Within PET-OMat-S (machine-learned potential), cubic Ge1 Mn1 N1 Sc6 (space group F-43m, no. 216) is found to have a polycrystalline P-wave velocity of 5.785 km/s, an isotropic aggregate VS of 3.161 km/s and a Debye temperature derived from elastic moduli of 394.6 K.
Within HLE16, α-GeS (+5.4% shear strain between [010] and [001]) is found to have a harmonic mean of the directional hole effective masses of 1.214 m₀ and an optical transition energy (median) of 4.699 eV. Experimentally, unstrained GeS (orthorhombic layered, Pnma) has a hole mass of 2.44 m_e (along c, 77 K, ARPES).
Sn6Ge7Pb3 (space group Pm) (at 1 GPa) was studied in DFT-HSE06, where its DOS within ~0.4 eV of EF equals 0.116 states/eV per atom.
Within DFT-r2SCAN, trigonal As2 In3 N1 (space group P3m1, no. 156) (at 1 GPa) is found to have an average volume per atom of 24 Å3/atom.
orthorhombic Ag1 Cu1 S4 Sb2 (space group Pmn21, no. 31) was studied in DFT-r2SCAN, where its E_form equals -0.3 eV per atom.
Within DFT (LDA), hexagonal sodium thallium gallium nitride (Na3Tl3Ga2N6) (space group P-6, no. 174) is found to have an E_form of 0.1 eV per atom.
Within MACE-MPA-0 (machine-learned potential), tetragonal W-Co-Al compound W2Co3Al3 (space group P4mm, no. 99) is found to have a second-order elastic constant C44 of 115.9 GPa, a νH of 0.295, a polycrystalline P-wave velocity of 5.355 km/s, an isotropic aggregate VS of 2.886 km/s and a Debye temperature derived from elastic moduli of 407.3 K.
triclinic C12H10Cl2HgN2O4 (space group P-1, no. 2) (at 2 GPa) was studied in HSE06+D3, where its calculated VBM–CBM gap equals 3.2 eV.
monoclinic Mo1 S5 Se3 Sn3 (space group Cm, no. 8) was studied in optB88-vdW, where its calculated VBM–CBM gap equals 0.0 eV.
ZrNbMnFe (space group F-43m) was studied in SG4, where its DOS within ~0.2 eV of EF equals 0.497 states/eV per atom, its average vF equals 2.733 10⁵ m/s, its arithmetic mean of the Voigt and Reuss shear moduli equals 77.22 GPa, its Young's modulus (Voigt–Reuss–Hill average) equals 205.5 GPa, its second-order elastic constant C11 equals 382.1 GPa and its second-order elastic constant C12 equals 112.5 GPa.
Within DFT-PBEsol, O3-NaCoO2 (space group R-3m, no. 166) (+1% uniaxial strain along [1-100]) (remark: doubtful) is found to have an effective mass of electrons of 1.07 m₀.
monoclinic Ni-Ag-Ir compound NiAgIr3 (space group Cm, no. 8) was studied in DFT-r2SCAN, where its average volume per atom equals 14 Å3/atom.
Within M05-2X, C2H5N11O2 (space group P-1) (at 1.5 GPa) is found to have a calculated VBM–CBM gap of 6.2 eV.
Within DFT-r2SCAN, rhombohedral manganese bismuth iron oxide (MnBi2FeO6) (space group R-3, no. 148) is found to have a net magnetic moment μ of 0.7 Bohr magnetons per atom.
Within DFT-PBEsol, In4Se3 (space group R-3m) is found to have a calculated VBM–CBM gap of 0.0 eV. In experiments on In4Se3 (Pnnm), the band gap is 0.65 eV (approximate).
Within DFT-HSE06, orthorhombic Ag1 Hg1 I1 S1 (space group Pmma, no. 51) (+2.4% biaxial strain in the (001) plane) is found to have a calculated VBM–CBM gap of 2.4 eV.